Simulation summary

* MgTeMoO₆ (P2₁2₁2, #18), nanosheet, 2 layers: HISS+SOC EA 4.62 eV
* Be₂ZnSe₃ (Cc, #9), (010) surface, 5.6 Å film: HSE06 hybrid DFT EA 3.44 eV
* CsAu₂F₇ (C2/c, #15), (001) surface, 12.6 Å film: DFT (PBEsol) EA 5.83 eV
* MnCr2O8 (P-3), sheet, 2 layers: r2SCAN meta-GGA EA 7.16 eV
* SnO₂ (stannic oxide) (P3̄m1, #164), nanosheet, 1 layer: r2SCAN meta-GGA EA 5.38 eV [lab value: SnO2 (P42/mnm): electron affinity = 4.8 eV]
* Hf₂ZrS₄Te₂ (C2/m, #12), nanosheet, 2 layers: HSE06+D3 EA 4.85 eV
* ZrSnS₄, nanosheet: DFT (PBEsol) EA 6.30 eV
* monoclinic cesium tin trichloride (P2₁/c, #14), (001) surface, 23.0 Å film: mBEEF EA 3.17 eV [lab value: CsSnCl3 (Pm-3m): electron affinity = 3.47 eV (film, IPES aligned with DFT DOS)]